Calculated properties

| Formula | Symmetry | System | expt. | Theory | Remark | Calculated band gap [eV] |
|---|---|---|---|---|---|---|
| TaWS3Se | Cm, no. 8 | isolated sheet, 1 layer | - | r²SCAN+SOC | - | 0.0 |
| Zr3Ta2AlC2 | P3m1, no. 156 | (11-20) face, 7.9 Å film | - | GGA-PBEsol | - | 0.0 |
| ScAgSe2 | P212121, no. 19 | (100) face, 4.0 Å film | - | HISS+SOC | - | 3.1 |
| Ru3Ga2Al | Cmmm, no. 65 | (010) face, 19.0 Å film | - | HSE | - | 0.0 |
| LaInOSe2 | P4/nmm | (100) surface, 8.2 Å film | - | HSEsol | - | 2.3 |
| CaTa2O6 | C2/m | - | CaTa2O6 (phase not stated): band gap 4.0 eV | TM | - | 4.4 |
| TiSn2S2Se4 | C2/m | sheet, 1 layer | - | rVV10 | - | 0.0 |
| RuO3 | P6322, no. 182 | (11-20) face, 11.8 Å film | - | TM | - | 0.0 |
| Co2Ni5Pt3Cu6 | P1 | - | - | GGA-PBEsol | - | 0.0 |
| Fe5PtPdNi3 | P4mm, no. 99 | (110) face, 7.3 Å film | - | HSE | - | 0.0 |
| Y2RhNiAl | - | film, in (100) orientation,, about 8 Å thick (on the ordered crystal's own axes), with Zn for the outermost Al | - | BEEF-vdW | - | 0.0 |
| Ag2Hg6BiSbO12 | R-3, no. 148 | - | - | r²SCAN | - | 0.6 |
| CuAlGe | F-43m, no. 216 | - | - | r²SCAN+D3(BJ)-ATM+SOC | - | 0.0 |
| Fe2CoNi3 | P-3m1, no. 164 | (10-10) face, 6.4 Å film | - | HSE | - | 0.0 |
| Pt3Pd2Ga | C2/m, no. 12 | - | - | HSE | - | 0.0 |
| Y4RuCu3 | P4/mmm, no. 123 | (110) face, 7.2 Å film | - | GGA-PBEsol | - | 0.0 |
| Ta2SnO6 | C2/m, no. 12 | (110) face, 7.1 Å film | - | HSE | doubtful: the cells may differ in a second way, such as a distortion that only some of them made, so their differences needn't come from the stated change | 3.9 |
| Hf10Ga6C | P-31m, no. 162 | (11-20) face, 7.9 Å film | - | HISS | - | 0.0 |
| Co2N | Pnnm | (100) surface, 4.2 Å film | - | WC | - | 0.0 |
| ZrOTe | P4/nmm, no. 129 | isolated sheet, 2 layers | - | r²SCAN+D3(BJ) | - | 0.9 |
| SrPd4Si2 | P42/mnm | (001) surface, 3.8 Å film | - | HSE | - | 0.0 |
| NbSn2 | I4/mmm | (001) surface, 18.5 Å film | bulk NbSn2 (Fddd): band gap 0 eV (a metal, no gap) | HSE | - | 0.0 |
| Rh6Al6Si2Ge | R-3 | - | - | HISS | - | 0.0 |
| LiYF4 | I41/a | (001) surface, 13.3 Å film | bulk LiYF4 (scheelite, I41/a): band gap 10.3 eV (single crystal) | r²SCAN | - | 7.9 |